Simulation summary

formula & space group & system & lab value & method & remark & result \\
\hline
CsRb5Au2C8N8 & #1 & - & - & DFT (r2SCAN) & - & maximum zone-centre phonon frequency ω_max of the modelled cell 2142 cm-1 \\
Ti2TaMoNb2C6 & #5 & -1% (001) biaxial strain & - & DFT-PBEsol & without LO-TO splitting & top zone-centre optical mode 725 cm-1 \\
rock-salt SnTe & - & +1% (111) biaxial strain & unstrained SnTe (Fm-3m): volume = 31.11 Å³/atom (diffraction) & PBEsol+SOC & - & average volume per atom 31.3 Å^3/atom \\
Ga2Al3P3Sb2 & #44 & - & - & DFT (r2SCAN) & - & average volume per atom 23.6 Å^3/atom \\
Fe3GaSn2 & #191 & - & - & DFT-PBEsol & - & magnetic moment 0.00 Bohr magnetons per atom \\
NiCu5Sn2 & #38 & - & - & DFT-PBEsol & - & mass density 9.415 g/cm^3; average nearest-neighbor distance 2.567 Å; a 4.274 Å; length of lattice vector b 5.359 Å; lattice constant c 9.452 Å; mean Ni-site bond distance (CN = 12) 2.665 Å \\
3R-InSe & - & -1.5% strain applied along the [1-100] axis & - & PBEsol+D3 & - & total energy per atom referenced to zero strain 1.086 meV per atom; uniaxial normal stress (compression negative) -0.820 GPa \\
WMoN & #129 & - & - & PET-MAD-S 1.6 (machine-learned potential) & - & enthalpy of formation -0.17 eV per atom \\
ZrSnO4 & Cmmm & - & - & HISS & - & theoretical smallest direct gap 5.037 eV \\
Ba4SeTe3 & #47 & - & - & DFT (r2SCAN) & doubtful & m_e* 0.39 mₑ \\
Al8Ge & #139 & - & - & DFT-PBEsol & - & average volume per atom 16.4 Å^3/atom \\
NbAuAg & #67 & - & - & HISS & - & average volume per atom 17.5 Å^3/atom \\
SrRuNi & #74 & - & - & hybrid DFT (HSE06) & without LO-TO splitting & top zone-centre optical mode 219 cm-1 \\
ZrIr2Zn & #123 & -0.75% (110) biaxial strain & - & r2SCAN+SOC & - & electronic DOS in a window of about ±0.2 eV centered on the Fermi energy 0.212 states/eV per atom; mean Fermi velocity ⟨v_F⟩ 5.430 10⁵ m/s; total energy per atom referenced to zero strain 2.296 meV per atom; mean biaxial stress (tension positive) -3.117 GPa \\
CrB-type VB & #63 & - & - & PET-OMat-S (machine-learned potential) & - & lowest zone-center optical phonon frequency (negative if imaginary) 285.6 cm-1 \\
ScPt2Si2 & #12 & - & - & hybrid DFT (HSE06) & - & lowest zone-center optical phonon frequency (negative if imaginary) 91.76 cm-1 \\
Tl3FBr2 & Immm & - & - & hybrid DFT (HSE06) & - & theoretical electronic band gap 2.46 eV \\
ZrSn3S3Se5 & #156 & lattice fixed to that of TiSn3S3Se5 & - & r2SCAN+rVV10 & - & lowest zone-center optical phonon frequency (negative if imaginary) 16.95 cm-1 \\
CaRh3InGe & P-6m2 & - & - & N12 & - & enthalpy of formation -0.49 eV per atom \\
BaBeSiO4 & #8 & - & - & AFQMC & - & cohesive energy of the solid 6.258 eV per atom \\
stannite Cu2CdGeTe4 & - & at 2 gigapascals & - & hybrid DFT (HSE06) & - & theoretical smallest direct gap 0.858 eV \\
RuRh2Pt & #139 & - & - & DFT (r2SCAN) & - & intrinsic resistivity at 300 K 8.4 μΩ·cm \\
MoSi2-type Ti2Pd & I4/mmm & - & - & MACE-MPA-0 (machine-learned potential) & without LO-TO splitting & top zone-centre optical mode 322 cm-1 \\
SrHg2Sn2 & #139 & - & - & hybrid DFT (HSE06) & - & electronic DOS in a window of about ±0.2 eV centered on the Fermi energy 0.212 states/eV per atom \\
rutile SnO2 & P42/mnm & +1.6% uniaxial strain along [110] & unstrained SnO2 (rutile, P42/mnm): band gap = 3.8 eV (powder, UV-vis-NIR diffuse reflectance) & hybrid DFT (HSE06) & - & theoretical electronic band gap 2.83 eV \\
Tl3TeI & #12 & - & - & DFT (LDA) & doubtful: it includes the strain energy of another functional's geometry & enthalpy of formation -0.39 eV per atom \\
NaBTiO4 & I-4 & - & - & DFT (LDA) & - & theoretical electronic band gap 4.01 eV \\
CdHfN2 & #166 & +1.6% (0001) biaxial strain & - & DFT (LDA) & - & total energy per atom referenced to zero strain 8.273 meV per atom; mean biaxial stress (tension positive) 7.040 GPa \\
Au2CdZn & #123 & - & - & DFT (r2SCAN) & - & enthalpy of formation -0.22 eV per atom \\
CuAg & #129 & - & - & DFT (LDA) & doubtful & mean Fermi velocity ⟨v_F⟩ 11.37 10⁵ m/s \\
GeSiCSn & #9 & at 10 gigapascals & - & hybrid DFT (HSE06) & - & theoretical smallest direct gap 0.391 eV \\
GeSb2Te4 & #160 & +1% strain applied along the [11-20] axis & unstrained GeSb2Te4 (stable, layered, R-3m): density = 6.467 g/cm³ (calculated from lattice parameters) & rVV10 & - & a 4.322 Å; lattice constant c 43.07 Å; mass density 5.872 g/cm^3; average nearest-neighbor distance 3.020 Å; shortest Te nearest-neighbour distance 2.873 Å; maximum first-shell bond length around tellurium 3.364 Å \\